r2SCAN meta-GGA gives hexagonal HfCoSn intermetallic (P6̄2m, no. 189) (remark: metallic, and in good metals electrons carry most of the heat) a K/μ of 1.86, a longitudinal acoustic velocity of 4.73 km/s, a S-wave velocity V_S of 2.65 km/s, a mean acoustic wave velocity of 2.95 km/s, a Debye temperature of 339 K and a κ_ph,min of 0.84 W/m·K. r2SCAN+U+rVV10 gives orthorhombic chromium diiodide a cell volume per atom of 33.7 Å³/atom. In the lab, it shows a volume of 33.43 Å³/atom (diffraction). r2SCAN+rVV10 predicts that triclinic C₁₁H₄F₃NS (P1̄, no. 2) has a CBM effective mass of 9.70 m_0. r2SCAN meta-GGA predicts that Sr2Ir12Si7 (P-6) has a DOS(E_F) (with SOC) of 0.40 per eV per atom. r2SCAN+U predicts that tetragonal lithium magnesium plutonium oxide (Li₂MgPuO₄) (I4̄m2, no. 119) has an EFG tensor eigenvalue V_zz for Mg of -1.18 ×10²¹ V/m², an EFG asymmetry (Mg) of 0.08, a size of the Mg NMR quadrupolar coupling C_Q of 5.69 MHz and a highest ν_NQR(Mg) of 1.70 MHz. r2SCAN+rVV10 gives tetragonal ErMo(CN)₈·4H₂O (P4/nmm, no. 129) a size of the O NMR quadrupolar coupling C_Q of 8.60 MHz, a highest ν_NQR(O) of 2.39 MHz, an EFG tensor eigenvalue V_zz for H of 3.53 ×10²¹ V/m², an EFG asymmetry (H) of 0.14, a size of the H NMR quadrupolar coupling C_Q of 0.244 MHz and a highest ν_NQR(H) of 0.191 MHz. r2SCAN meta-GGA predicts that cubic Nb₃AuZn intermetallic (P2₁3, no. 198) has a reflectivity at 450 nm of 59 %, a reflectivity at 550 nm of 61 %, a reflectivity at 633 nm of 63 % and a reflectivity at 650 nm of 64 %. HSE06 hybrid DFT predicts that tetragonal sodium actinium chromium oxide (NaAcCr₂O₈) (I4̄m2, no. 119) has a theoretical band gap of 3.83 eV.